Within GGA-PBEsol, RbSr2TaO5 (No. 71) is found to have a theoretical minimum direct band gap of 3.477 eV.
Ga2AlN3 (110) (No. 20) (12.7 Å thick film) was studied in r²SCAN, where its theoretical minimum direct band gap equals 0.375 eV. When Ga2AlN3 (alloy, P63mc) is measured, the band gap is 4.09 eV (film, photoluminescence peak).
Al5PAsSb3 (11-20) (No. 160) (8.4 Å thick film) was studied in r²SCAN, where its theoretical minimum direct band gap equals 1.431 eV.
Within GGA-PBEsol, RbKNaSb (10-10) (No. 164) (4.9 Å thick film) is found to have a theoretical minimum direct band gap of 0.432 eV.
An isolated sheet of YSiTe3 (No. 162) (thickness of 2 layers) was studied in HSE06+D3, where its theoretical minimum direct band gap equals 1.758 eV and its harmonic average of the effective mass of holes over crystal directions equals 0.250 m_0.
SrOs2O6 (10-11) (No. 162) (6.8 Å thick film) was studied in HISS+SOC, where its theoretical minimum direct band gap equals 0.998 eV.
In2Ga3AsSb4 (010) (No. 44) (6.6 Å thick film) was studied in HISS, where its theoretical minimum direct band gap equals 0.672 eV.
Within rVV10, an isolated sheet of Pd3V2S8 (No. 164) (thickness of 3 layers) is found to have a theoretical minimum direct band gap of 1.145 eV.
Ga5P4As (No. 119) was studied in r²SCAN, where its theoretical minimum direct band gap equals 1.743 eV. When GaP0.8As0.2 (alloy, F-43m) is measured, the smallest direct gap is 2.44 eV (polycrystal, 1e+17 carriers per cm³, 300 K, electroreflectance).
Within HSE, Cu2HgSiSSe3 (010) (No. 8) (8.0 Å thick film) is found to have a theoretical minimum direct band gap of 2.013 eV.
Within HSE, KTlCl4 (No. 88) is found to have a theoretical minimum direct band gap of 3.871 eV.
Sr2ZnO3 (001) (No. 15) (17.7 Å thick film) was studied in HSE, where its theoretical minimum direct band gap equals 3.641 eV.